Computed values

[r²SCAN] rhombohedral Er4Ba3O9 (space group R32), (02-27) facet: surface formation energy = 1.03 J m-2
[Boltzmann equation in the hybrid HSE06, with Si's mass set to 72.6] monoclinic Mo2SiO8 (space group P2/c), temperature: 300, mass of: Si, mass: 72.6: average lattice thermal conductivity at 300 K from the Boltzmann transport equation (HSE06, mass of one element changed) = 7.64 W m-1 K-1, lattice thermal conductivity along the most conductive direction at 300 K from the Boltzmann transport equation (HSE06, atomic mass of one element changed) = 9.69 W m-1 K-1, smallest principal value of the HSE06 BTE lattice thermal conductivity tensor at 300 K with the mass of one element artificially altered = 6.48 W m-1 K-1, κL,max/κL,min at 300 K (HSE06 phonon BTE, mass of one element altered) = 1.50, mean lattice thermal conductivity κl at 300 K from HSE06 Boltzmann transport, with all elements monoisotopic and one assigned a different mass = 7.71 W m-1 K-1, HSE06-BTE average phonon linewidth normalized by frequency at 300 K with mass substitution on one element = 1.71 %
[Meep, on r2SCAN] Heusler InZrNi2: wire-grid polarizer extinction ratio at 365 nm = 35.3 dB, wire-grid transmission for the passed polarisation at 365 nm = 64 %
[GGA-PBEsol] Hf2NiGa3 (space group R-3m), (10-11) surface, no spin: surface formation energy = 1.76 J m-2
[MPB, on r2SCAN with the gap of HSE06] Pb5ZrTi4O15 (space group Cmm2): shortest wavelength with anomalous dispersion in a waveguide = 590 nm
[HSE] orthorhombic VZn2N3 (space group Cmc21): calculated direct band gap = 2.53 eV; vs experimental value: VZn2N3 (alloy, P63mc): band gap 2.15 eV (film, optical transmittance edge)
[r2SCAN+DMFT at 600 K with a fixed double counting, paramagnetic, with an assumed rate for phonons] TmMn6Ga2Sn4 (space group P6/mmm): electrical resistivity at 600 K from dynamical mean-field theory = 235 μΩ cm, S (DMFT, 600 K) = -2.2 μV K⁻¹
[G0W0 with the Bethe-Salpeter equation (from r2SCAN)] β-aluminum titanate: lowest zero-momentum exciton energy EX (G0W0/BSE) = 4.82 eV, calculated exciton binding energy Eb accounted for in the optical band gap = 1.25 eV
[r²SCAN] tetragonal Al6TaTi (space group P4/mmm): E_form = -0.40 eV/atom
[Boltzmann equation in PBEsol] monoclinic ordered Ga0.75Al0.25N (space group Pm), temperature: 300: isotropic average of κph at T = 300 K from the Peierls-Boltzmann equation at the PBEsol level = 135.90 W m-1 K-1, PBEsol Boltzmann-transport lattice thermal conductivity κl along the lowest-κ direction at 300 K = 121.71 W m-1 K-1, ratio of highest to lowest directional lattice thermal conductivity at 300 K from the Boltzmann transport equation with PBEsol = 1.31, mean frequency-normalised phonon broadening at 300 K from Boltzmann transport with the PBEsol functional = 0.31 %, relative contribution of phonon coherences to the lattice thermal conductivity at 300 K (BTE, PBEsol) = 0.06 %
[r²SCAN] BeAl2SiN4 (space group I-42m): modulus of rigidity (G) = 149 GPa, Young's modulus = 365 GPa
[Boltzmann equation in r2SCAN, with Ca's mass set to 87.6] tetragonal calcium ferrate(VI) (CaFeO4) (space group I41/a), temperature: 300, mass of: Ca, mass: 87.6 (remark: without scattering by spins): Tr(κph)/3 at T = 300 K from the phonon Boltzmann equation at the r2SCAN level, with one atomic species assigned a different mass = 2.69 W m-1 K-1, r2SCAN Boltzmann-transport lattice thermal conductivity κl along the best-conducting direction at 300 K after mass substitution on one element = 3.10 W m-1 K-1, lowest directional κL at 300 K (r2SCAN, phonon BTE, mass of one element altered) = 1.85 W m-1 K-1, r2SCAN-BTE phonon thermal conductivity anisotropy factor (highest/lowest direction) at 300 K after changing the atomic mass of one element = 1.68, direction-averaged κL at 300 K without isotope scattering (r2SCAN phonon BTE, modified atomic mass for one element) = 2.71 W m-1 K-1, κph,a (300 K, r2SCAN BTE, modified mass for one atomic species) = 3.10 W m-1 K-1
[r²SCAN] hexagonal Tc3ReY2 (space group P63/mmc): magnetization M = 0.00 Bohr magnetons per atom
[HSE] cubic Be3ZnTe4 (space group P-43m): E_form = -0.51 eV/atom
[r2SCAN+U] NiGeTeO6 (space group P42nm), (201) surface (remark: may be polar): surface formation energy = 1.50 J m-2
[r²SCAN] monoclinic W5Li7O16 (space group Cm) (remark: the magnetic order is undecided): maximum atomic magnetic moment μ_max = 0.16 μ_B, absolute spin polarisation at the Fermi level = 13 %
[Kwant, on bands from HSE06 with spin-orbit coupling] wurtz-stannite CdCu2SiSe4: forward peak current density of the tunnel junction = 1.4 log₁₀ of A/cm², zero-bias tunneling resistance = -3 log₁₀ of Ω cm², J_tunnel at 0.3 V reverse bias = 3.35 log₁₀ of A/cm²
[PBEsol, with HSE06's band energies] trigonal AlGeO3 (space group P-31m): acoustic phonon contribution to electron resistivity (to the nearest 5%) = 10 %, electron momentum scattering time = 40 fs, electron mobility μe along the most favorable axis, from full electron–phonon matrix elements = 170 cm²/(V s), absolute value of the Seebeck coefficient S at n = 10¹⁸ cm⁻³ (n-type, same model) = 340 μV K⁻¹, DOS effective mass m*d of electrons with HSE06 band energies = 0.43 mₑ, electron mobility perpendicular to the c axis in a tetragonal, trigonal or hexagonal crystal = 170 cm²/(V s)
[r2SCANh] wurtzite-stannite MgCu2SiS4: optical permittivity ε_opt = 5.57, frequency of the softest optical mode at the Brillouin-zone center = 62 1/cm, highest zone-centre phonon wavenumber with the longitudinal-optical (LO) correction = 560 1/cm
[r²SCAN] Y5Al3 (space group P63/mcm): V/N = 27.7 Å3/atom
[Boltzmann equation in PET-MAD, on a structure that the potential relaxed and DFT didn't] Cd4BeS5 (space group I-4), temperature: 300: fractional contribution of the wave-like channel to κph at T = 300 K from the BTE using a machine-learning potential (MLP) = 1.92 %, four-phonon scattering fraction for heat-carrying phonons at 300 K (BTE, MLIP) = 14.3 %, phonon mean free path at 50% cumulative lattice thermal conductivity at 300 K (BTE, machine-learning potential) = 184.0 nm, aa component of the lattice thermal conductivity tensor at 300 K (phonon Boltzmann equation, ML interatomic potential) = 5.84 W m-1 K-1, bb component of the lattice thermal conductivity tensor at 300 K (BTE with MLIP force constants) = 5.84 W m-1 K-1, c-axis phonon thermal conductivity κph at T = 300 K (Boltzmann transport equation, MLFF) = 5.55 W m-1 K-1
[a Pourbaix diagram (r2SCAN, with tabulated energies of ions and oxides)] tetragonal BiScCa (space group I4/mmm), pH: 7: thermodynamic driving force for aqueous decomposition at pH 7 and a potential of 1.23 V = 5.76 eV/atom, fraction of atoms, not counting oxygen and hydrogen, that pass into solution or the gas phase at pH 7 and a potential of 1.23 V = 33 %, Pilling–Bedworth ratio for the O-containing solids formed at pH 7 and 1.23 V = 0.8
[Boltzmann equation in PET-MAD, on a structure that the potential relaxed and DFT didn't] BaSiO3 (space group R-3m), temperature: 300: mode-averaged relative phonon linewidth ⟨Γ/ω⟩ (MLFF + BTE, 300 K) = 9.45 %
[r²SCAN] orthorhombic IrNbGe (space group Pnma), (101) facet: E_vac − EF = 4.24 eV
[Boltzmann equation in r2SCAN+U] MgZnNiTi3O9 (space group P3): relative contribution of phonon coherences to the lattice thermal conductivity at 300 K (BTE, r2SCAN+U) = 14.25 %, average phonon linewidth-to-frequency ratio at 300 K from the Boltzmann transport equation with r2SCAN+U = 2.41 %
[r2SCAN+rVV10] In2GeTe6 (space group C2/c): bulk modulus B0 = 16 GPa
[linear response in r2SCAN] tetragonal In3Co (space group P42/mnm): EPC constant λ (r2SCAN, SOC-corrected where applicable) = 0.20
[a fit to the RPA's screening (on r2SCAN's bands)] hexagonal perovskite barium nickelate: inverse range of the dielectric screening = 1.40 Å⁻¹
[r2SCAN with the gap of HSE06, with independent particles] Gd3NSe3 (space group Pnma): extinction coefficient k of the film at 365 nm = 0.65, film n at 365 nm = 3.37
[r²SCAN] ilmenite AgSbO3 (space group R-3): E_form = -1.13 eV/atom
[r²SCAN] Ti2CO (space group I41/amd): V/N = 10.0 Å3/atom
[r²SCAN] orthorhombic MoVAs2 (space group Pmc21): maximum atomic magnetic moment μ_max = 1.31 μ_B, saturation magnetization = 0.00 T, absolute spin polarisation at the Fermi level = 0.00 %, energy of the lowest non-ferromagnetic order relative to the ferromagnetic state = -32 meV per magnetic atom